First-principles data

orthorhombic Co3Cu2 (Immm, no. 71); MACE-MPA-0 (machine-learned potential) (remark: without LO-TO splitting); ω_max(Γ): 241 cm^-1
AuIn2 (Fm-3m), +1% biaxial strain in the (001) plane; PBEsol+D3(BJ); volume per atom: 22.6 Å^3/atom [experiment: unstrained AuIn2 (Fm-3m): volume 22.91 Å³/atom (diffraction)]
GaGe2InTe5 (P3m1), on the lattice of ScGe2InTe5; DFT-r2SCAN; D(E) averaged from about 0.2 eV below to about 0.2 eV above EF: 0.280 states/eV per atom
trigonal Mo2TiSe6 (P-3m1, no. 164); optB88-vdW; volume per atom: 21.5 Å^3/atom